Formula; Symmetry; System; Functional; Energy of formation [eV/atom]; experiment
CdPbCl6; No. 149; -; r2SCAN+rVV10; -1.09; -
LiEuF3; Pm-3m; -; r²SCAN; -3.69; -
Lu3Y2Pt2In; I4cm; -; r²SCAN; -0.91; -
Th3CN2; No. 164; -; PBE; -1.14; -
AuPdSr2; No. 11; -; r²SCAN; -0.74; -
FeSi-type GaPt; -; -; r²SCAN; -0.67; formation enthalpy = -115 kJ/mol (give or take 0.024, by direct synthesis calorimetry)
CuBaN; No. 15; -; r2SCAN+rVV10; -0.52; -
ThCeN3H; No. 156; -; r2SCAN+rVV10; -1.46; -
Mg4AsCl5; C2/m; -; r2SCAN+rVV10; -1.80; -
ScNdTe3; No. 63; -; r²SCAN; -1.59; -
1T-SnSe2; P-3m1; -; r2SCAN+rVV10; -0.44; formation enthalpy = -120 kJ/mol (298 K, thermochemical tables)
InAg2La; No. 225; -; PBE; -0.38; -
Ca3Si2P2N8; No. 81; -; r²SCAN; -1.26; -
PbHg2F6; Immm; -; r²SCAN; -1.93; -
lucabindiite (KAs4O6Cl); -; -; vdW-DF3-opt2; -1.45; -
SnNa2O2; No. 12; -; vdW-DF-cx; -1.45; -
ZrAg2I6; No. 148; -; r2SCAN+rVV10; -0.70; -
GaPdCa; No. 62; -; r²SCAN; -0.78; -
NiS2; No. 15; -; r2SCAN+rVV10; -0.31; NiS2 (phase not stated): formation enthalpy = -140 kJ/mol (298 K, from rhombic sulfur)
Zn2AuPt; No. 65; -; PBE; -0.37; -
CsCl-type NiZr; -; spin polarization neglected; r²SCAN; -0.32; NiZr (Cmcm): formation enthalpy = -101 kJ/mol (298 K, direct synthesis calorimetry)
BeMg2F6; No. 162; -; r²SCAN; -3.51; -
Cs2Pt4CdZn; Pmma; -; PBE; -0.25; -
Ta3Cu2PS4; No. 6; -; LDA; -0.89; -
ordered TcAlGe0.5Si0.5; No. 99; -; r²SCAN; -0.56; -
W2B; I4/mcm; -; r²SCAN; -0.26; formation enthalpy = -66.9 kJ/mol, or -0.231 eV/atom (tetragonal, 298 K)
NiBa2F6; No. 139; -; r2SCAN+U; -3.58; -
pyrite FeS2; No. 205; -; r2SCAN+rVV10; -0.56; formation enthalpy = -178 kJ/mol (pyrite, 298 K)
Mo4BaP3; No. 123; -; PBE; -0.40; -
RbGeBr3; No. 9; -; r2SCAN+rVV10; -1.18; -
Ni2P; No. 62; -; PBEsol; -0.54; Ni2P (P-62m): formation enthalpy = -44 kcal/mol (298 K)
ZnPdRa; No. 187; -; r²SCAN; -0.46; -